Computed values

Cu4YZn2 (I4/mmm), +1.5% biaxial strain in the (001) plane / HSE06 (remark: without LO-TO splitting) / highest zone-center phonon frequency 258 cm⁻¹
Ag2GeHgS4 (I-42m) / r2SCAN / volume 23.2 Å³ per atom
Al2Ga2In3Sb7 (I-4m2) / HISS / bulk modulus 55 GPa
Cu4InSc (F-43m) / PET-OMat-S (machine-learned potential) / volume 14.8 Å³ per atom
thortveitite-type In2O7Si2, +2% uniaxial strain along [001] / HSE06 / theoretical band gap 4.73 eV
Co2Ge2Zn (P-3m1) / HISS / density of states within about 0.2 eV of the Fermi level 0.354 states/eV per atom
CaHf2O6Pb (Imm2), +1% biaxial strain in the (100) plane / HSE06 / theoretical band gap 4.43 eV
Nb2VMo (Fm-3m) / BEEF-vdW / volume 16.4 Å³ per atom
K2NaLiTe2 (P-4m2) / PBEsol / elastic constant C33 29.96 GPa / elastic constant C44 9.46 GPa / Poisson's ratio (Hill average) 0.275 / longitudinal speed of sound in a polycrystal 3.260 km/s / transverse speed of sound in a polycrystal 1.815 km/s / elastic Debye temperature 190.3 K
Ca2LiPSe (P4/mmm), -1.5% biaxial strain in the (001) plane / DD-r2SCANH / theoretical band gap 2.61 eV
CZr2 (R-3m) / PBEsol (remark: without LO-TO splitting) / highest zone-center phonon frequency 575 cm⁻¹
Bi2O8SbV (I-4), at 20 GPa / PBEsol / lowest optical phonon at the zone centre (negative if imaginary) 28.50 cm⁻¹ / mean electronic relative permittivity 7.260 / long-wavelength refractive index (mean over directions) 2.694 / birefringence (extraordinary less ordinary index) -0.111
Mo3AlCN (P-3m1), on the lattice of Ti3AlCN / HISS / theoretical band gap 0.00 eV
WC-type MoP, +2% biaxial strain in the (11-20) plane / r2SCAN (remark: without LO-TO splitting) / highest zone-center phonon frequency 393 cm⁻¹ [experiment: unstrained MoP (P-6m2): highest zone-centre phonon = 409 cm⁻¹ (single crystal, Raman at room temperature)]
Mo3Ir (Pm-3n) / BEEF-vdW / density of states within about 0.2 eV of the Fermi level 1.193 states/eV per atom
Na2AgCl3 (Immm), -2% biaxial strain in the (001) plane / PET-OMat-S+D3(BJ) (machine-learned potential) / volume 20.9 Å³ per atom